Simulation summary

B2AsN in P-4m2
functional: DFT-PBEsol
volume per atom: 9.4 Å³ per atom

rock-salt PbTe in Fm-3m, +3.6% uniaxial strain along [111]
functional: SevenNet-0 (machine-learned potential)
volume per atom: 35.8 Å³ per atom
expt.: unstrained PbTe (Fm-3m): volume = 33.73 Å³/atom (diffraction)

AuGa4AlSb6 in P3m1
functional: r²SCAN+D3(BJ)+SOC
volume per atom: 28.4 Å³ per atom

Hg6BeTe7 in R3m
functional: DFT (r2SCAN)
volume per atom: 33.7 Å³ per atom